Calculations on Pd<sub>4</sub>ZrCa<sub>3</sub> (space group P4/mmm, no. 123) with DFT-r2SCAN yield a cell volume per atom of 21.0 Å^3/atom.

With DFT-r2SCAN, we obtain for Ta5Ti (space group P-6m2) a cell volume per atom of 18.2 Å^3/atom.

Calculations on Zn<sub>2</sub>HgO<sub>3</sub> (space group Fdd2, no. 43) with DFT-r2SCAN yield a cell volume per atom of 13.4 Å^3/atom.

Calculations on SrCaGe (space group P4/nmm) with DFT-r2SCAN yield a cell volume per atom of 31.7 Å^3/atom. Experiment gives SrCaGe (Pnma) a volume of 30.77 Å³/atom (diffraction).

Calculations on Pt<sub>5</sub>AlP (space group P4/mmm, no. 123) with MACE-MPA-0 (machine-learned potential) yield a cell volume per atom of 15.2 Å^3/atom.

With PET-OMat-S (machine-learned potential), we obtain for TlGeI<sub>3</sub> (space group Pnma, no. 62) a cell volume per atom of 39.4 Å^3/atom.

Calculations on MgCo2B2 (space group I4/mmm) with DFT-PBEsol yield a cell volume per atom of 9.6 Å^3/atom.

Calculations on lithium metatitanate (Li<sub>2</sub>TiO<sub>3</sub>) (space group C2/c, no. 15) with rigid-ion Morse (force field) yield a cell volume per atom of 8.9 Å^3/atom.

With TM, we obtain for Pt<sub>3</sub>Sc<sub>4</sub>Ge (space group Pmm2, no. 25) (remark: doubtful: the cell isn't fully relaxed) a cell volume per atom of 18.5 Å^3/atom.

With DFT-r2SCAN, we obtain for In<sub>2</sub>Al<sub>4</sub>PSb<sub>5</sub> (space group Aem2, no. 39) a cell volume per atom of 29.6 Å^3/atom.

With MACE-MPA-0 (machine-learned potential), we obtain for ZnAuLaAs<sub>2</sub> (space group P3m1, no. 156) a cell volume per atom of 23.1 Å^3/atom.

Calculations on ZrTiSi4 (space group P-1) with DFT-r2SCAN yield a cell volume per atom of 15.6 Å^3/atom.